DFT results

Compound; Symmetry; Case; Theory; Volume [Å^3/atom]; expt.
orthorhombic Cd4S3Se; Amm2; -1.5% uniaxial strain parallel to [010]; PET-OMat-S (machine-learned potential); 26.9; -
tetragonal GeMnTe4Tl2; I-42m; (001) in-plane biaxial strain of +2.4%; PBEsol; 30.0; unstrained GeMnTe4Tl2 (I-42m): volume 30.70 Å³/atom (175 K, diffraction)
tetragonal GeMoSi; I4mm; (001) in-plane biaxial strain of -0.75%; PET-OMat-S (machine-learned potential); 14.3; -
hexagonal Al2LaP; P6222; -; PBE; 22.1; -
monoclinic O8PbRu3; C2/m; -2% uniaxial strain parallel to [001]; GFN1-xTB (tight binding); 11.8; -
wurtzite InP; P63mc; -; LDA; 24.7; InP (F-43m): volume 25.03 Å³/atom (diffraction)
rhombohedral Sb; R-3m; -; r2SCAN; 31.5; volume 29.96 Å³/atom (4 K, diffraction)
In8AsPSb6; Imm2; -0.75% uniaxial strain along [100]; PET-OMAD-S (machine-learned potential); 32.4; -
Sc2GeSiO7; Cm; +1.6% biaxial strain in the (001) plane; PBEsol; 12.1; -
ilmenite-type MnO3Sn; R-3; -; rigid-ion Morse (force field); 12.2; volume 12.02 Å³/atom (diffraction)
cubic S2Sn; Fd-3m; -; PET-MAD-S 1.6 (machine-learned potential); 23.6; -
rhombohedral AlB5N6; R3; pressure: 2 GPa; PBEsol; 6.5; -
Nb4CN3; Cmmm; -; MACE-MPA-0 (machine-learned potential); 11.1; -
cubic AlSb; F-43m; -; r2SCAN; 29.6; volume 28.86 Å³/atom (diffraction)
rhombohedral Cd5S2SeTe2; R3m; -2.25% uniaxial strain parallel to [0001]; r2SCAN; 29.6; -
tetragonal Mg2N4SiSn; I-4; -; SevenNet-0 (machine-learned potential); 12.6; -
rhombohedral CoH3; R-3c; -; PBE; 5.5; -
tetragonal CoRu3Si6; P-4c2; -; PBE; 13.6; -
orthorhombic CoNi2Pd3; Amm2; (001) in-plane biaxial strain of +2%; PBEsol; 13.0; -
tetragonal BaNa2O12V4; P4/mmm; -; PBE+U; 19.8; -
RuNi; R-3m; -1.6% biaxial strain in the (0001) plane; PBE; 12.2; -
monoclinic Cd6Se5Te; Cm; (010) in-plane biaxial strain of +1.5%; r2SCAN; 30.3; -
tetragonal GeS4Y2; I-4m2; -; PBE; 23.8; -
tetragonal CoRuSn4; P4/mmm; -; PBEsol; 20.0; -
ilmenite-type LiNbO3; R-3; (0001) in-plane biaxial strain of +1.2%; PBE; 11.9; unstrained LiNbO3 (R-3): volume 11.26 Å³/atom (diffraction)
rhombohedral AsIn2N; R3m; -1% uniaxial strain parallel to [0001]; r2SCAN; 21.4; -
trigonal SSeSn; P3m1; -; PET-MAD-S 1.6+D3(BJ) (machine-learned potential); 24.4; -
tetragonal AgInLa2Sb4; P-4m2; -; PBE; 28.1; -
monoclinic Co3NiSi8; C2/m; (100) in-plane biaxial strain of +3%; PET-OMat-S (machine-learned potential); 13.4; -
cubic C4SiTa3; P-43m; -; PBEsol; 13.0; -
cubic Ag7Li; Fm-3m; -0.8% uniaxial strain parallel to [110]; LDA; 15.7; -
NiIn2; Fm-3m; -; LAK; 21.0; -